C12H9NOS2 in P21/c, at 1 GPa
functional: HSE06+D3(BJ)
frequency of the lowest Γ-point optical mode (negative values denote imaginary frequencies): 18.82 cm^-1

C₂N₂S in Pbca, (100) plane strained biaxially by +1%
functional: evGW0@r2SCAN
calculated min. direct gap: 7.419 eV

scandium oxyiodide (ScOI) in C2/m
functional: HSE06+D3
calculated energy gap: 3.14 eV

TiVPd₄ in C2/m
functional: r2SCAN meta-GGA
Debye temperature from elastic constants: 326.6 K

Na₂HF in P4/mmm
functional: HSE06 hybrid DFT
atomic volume: 13.0 Å3/atom

K₂AuCuSe₂ in C2/m, (010) plane strained biaxially by +1.5%
functional: HSE06 hybrid DFT
atomic volume: 33.1 Å3/atom

AuBSe₂ in I4̄2d
functional: PBEsol+D3(BJ)
formation energy from the elements: 0.10 eV atom⁻¹

C8H6N2S6 in P21/c, at 1 GPa
functional: HSE12s
calculated energy gap: 1.02 eV

digallium pentatelluride (Ga₂Te₅) in Cmc2₁, +0.8% uniaxial strain parallel to [100]
functional: GW (G₀W₀@r2SCAN)
calculated min. direct gap: 1.485 eV
experimental value: Ga2Te5 (I4/m): smallest direct gap 1.36 eV (film, optical absorption corrected for scattering)

ordered Hf₂Fe₂CuRhAl₀.₅In₁.₅ in Fmm2, (001) plane strained biaxially by -0.5%
functional: DFT (PBEsol)
magnetization M: 0.00 Bohr magnetons per atom

ramsdellite-type titanium dioxide, +2.4% axial strain along [001] at fixed cross-section
functional: GFN1-xTB (tight binding)
calculated min. direct gap: 2.049 eV
experimental value: unstrained TiO2 (anatase, I41/amd): smallest direct gap 3.5 eV

Al2Ti2O7 in C2/c, at 12 GPa
functional: HSE06+BSE
lowest direct exciton binding energy: 0.992 eV
spectral position of the lowest-energy bright exciton: 3.844 eV
589 nm refractive index with excitonic contributions included: 2.192

CaAgTe2 in P4/mmm
functional: SevenNet-l3i5 (machine-learned potential)
Hill-averaged shear modulus G_H: 8.91 GPa
E_VRH: 24.65 GPa
elastic constant C11: 51.42 GPa
elastic constant C12: 38.59 GPa
elastic constant C13: 17.16 GPa
elastic constant C33: 67.78 GPa

tetragonal barium titanate in P4mm
functional: HSE06 hybrid DFT
calculated min. direct gap: 3.830 eV
optical transition energy (median): 9.207 eV
experimental value: smallest direct gap 3.05 eV (298 K, optical absorption)

Hf₃C₂ in P4/mbm, at the lattice parameters of Hf₃B₂
functional: DFT-LDA
calculated energy gap: 0.00 eV

NbCo₂Fe in P4/mmm
functional: DFT (PBEsol)
remark: not the ground state
atomic volume: 12.3 Å3/atom

K₂CaSnO₄ in P2/m
functional: DFT (PBEsol)
atomic volume: 14.8 Å3/atom

Ga₂SiSe in Fdd2
functional: r2SCAN-L
calculated energy gap: 1.21 eV

calcium hydride fluoride (CaHF) in P4/nmm
functional: HSE06+BSE
lowest direct exciton binding energy: 1.018 eV
spectral reflectance at 589 nm: 8.905 %
real part of the complex refractive index at 589 nm: 1.851

CoGaAl in P4₂/mmc, +1% uniaxial strain parallel to [001]
functional: LDA (VWN)
calculated energy gap: 0.00 eV

Ca₃Ta₂O₃Se₄ in P6₃, at the lattice parameters of Ca₃Ta₂O₃S₄
functional: vdW-DF-cx
remark: doubtful: the average over energy may be far from the value at the Fermi level itself, and can even change the other way
density of states within about 0.4 eV of the Fermi energy: 0.265 states/eV per atom

Mg₂AgAu₃Zn₁₀ in Cm
functional: r2SCAN meta-GGA
atomic volume: 16.0 Å3/atom

Ag₂HgSiSeTe₃ in P1
functional: MGGAC
remark: doubtful
hole effective mass (harmonic mean over directions): 0.522 m_0

IrPtCuAl₆ in P4mm
functional: r2SCAN meta-GGA
calculated energy gap: 0.00 eV

In₂BiSb in P2₁/m, (100) plane strained biaxially by +1.5%
functional: MACE-MPA-0 (machine-learned potential)
elastic strain energy: 2.138 meV/atom
avg. in-plane stress (+ = tension): 0.740 GPa

LaNbVSi₂C in P4/mmm, 5 GPa
functional: DFT (PBEsol)
density of states within about 0.4 eV of the Fermi energy: 0.581 states/eV per atom

W₂MoSe₆ in P6̄m2, +1.5% biaxial strain parallel to (0001), zero out-of-plane strain
functional: GFN1-xTB (tight binding)
remark: doubtful: it relaxed to a cell whose proportions differ from the given one's by over 8%
hole effective mass (harmonic mean over directions): 0.730 m_0
elastic strain energy: 4.932 meV/atom
avg. in-plane stress (+ = tension): 2.620 GPa

wurtzite boron phosphide, strained +6.75% in shear between [11̄00] and [112̄0]
functional: HSE06 hybrid DFT
calculated energy gap: 0.86 eV
experimental value: unstrained BP (F-43m): band gap 2.0 eV (298 K)

SnHg4SeTe4 in Imm2
functional: r2SCAN meta-GGA
hole effective mass (harmonic mean over directions): 1.544 m_0

sudovikovite (platinum diselenide), strained +5.4% in shear between [11̄00] and [112̄0]
functional: r2SCAN+D3(BJ)
calculated energy gap: 0.00 eV
experimental value: PtSe2 (1T, P-3m1): band gap 0.62 eV (film, bilayer, scanning tunneling spectroscopy)

AgCuCdSiTe4 in I-4, +1.6% biaxial strain in the (001) plane
functional: DFT (PBEsol)
elastic strain energy: 2.048 meV/atom
avg. in-plane stress (+ = tension): 0.791 GPa

MgPbZn₂Se₂S₂ in Cm
functional: DFT (PBEsol)
shear sound speed (polycrystalline): 1.602 km s⁻¹
Debye temperature from elastic constants: 190.3 K